Calculated properties

* monoclinic AsSeI (P21/c): HSE06 hybrid DFT a 9.694 angstrom, b 4.322 angstrom, unit cell dimension c 13.894 angstrom, lattice parameter β 134.75 deg
* tetragonal EuIrGe3 (I4mm): r²SCAN0 bulk modulus B 104 GPa; vs experimental value: bulk modulus 101.4 GPa (powder, synchrotron XRD in neon)
* Ti3AlC2 (P63/mmc): BLYP compressional wave velocity vp 8.51 km s⁻¹, shear sound velocity 5.29 km s⁻¹, Debye characteristic temperature 734 K; vs experimental value: longitudinal speed of sound 8880 m/s (312 MAX phase), transverse speed of sound 5.44 km/s (polycrystal, ultrasonic pulse-echo), Debye temperature 758 K (polycrystal, from elastic constants, ultrasonic pulse-echo)
* pyrite-type nickel disulfide: BEEF-vdW, with its ensemble's spread formation energy from the elements -0.2 eV per atom; vs experimental value: formation enthalpy -131.4 kJ/mol (298 K)
* zincblende cuprous chloride (F-43m): LAK a 5.474 angstrom; vs experimental value: a = 5.41 Å (zincblende (B3), 298 K)
* monoclinic SbTeI (antimony telluroiodide) (C2/m): HSE06+D3 a 13.403 angstrom, b 4.167 angstrom, unit cell dimension c 8.977 angstrom, lattice parameter β 128.61 deg; vs experimental value: a = 13.698, b = 4.229, c = 9.191 Å (monoclinic, single crystal, single-crystal XRD, on the paper's own axes)
* Rb4Ge(P2S6)2 (C2/c): revPBE+D3 calculated direct gap Eg^dir 2.02 eV
* CaFeSi2O6 (C2/c): DFT (PBE) effective isotropic shear modulus μ 53.1 GPa, Young's modulus of a randomly oriented polycrystal 137 GPa, Poisson coefficient ν in the isotropic approximation 0.287, stiffness matrix element C11 207 GPa, stiffness matrix element C12 81.1 GPa, stiffness matrix element C13 60.2 GPa; vs experimental value: shear modulus 61 GPa (hedenbergite, single crystal, 298 K, isotropic average)
* Na3VB6O13 (P212121), on the r2SCAN structure: r²SCANh calculated energy band gap 4.8 eV
* 1T-zirconium(IV) sulfide: r²SCAN+D3 a 3.671 angstrom, unit cell dimension c 5.844 angstrom; vs experimental value: a = 3.66 Å (hP3)
* cubic strontium fluoride: r²SCAN+rVV10 a 5.765 angstrom; vs experimental value: a = 5.8 Å (300 K)
* NiWO4 (P2/c): revPBE static dielectric constant 21; vs experimental value: static permittivity 17.4 (298 K, epsilon11 component, 5-500 kHz)
* beta-manganese(II) sulfide (F-43m): PBE+D3 (remark: D3 may have made this false) calculated energy band gap 0.8 eV
* Pt2B (P63/mmc): PBE+D3 V/N 13 Å³/atom
* monoclinic tungsten dioxide: PBE+D3 calculated energy band gap 0.0 eV
* rutile manganese difluoride (P42/mnm), at the r2SCAN+U geometry: CAM-B3LYP calculated energy band gap 7.9 eV; vs experimental value: band gap 9.0 eV (rutile)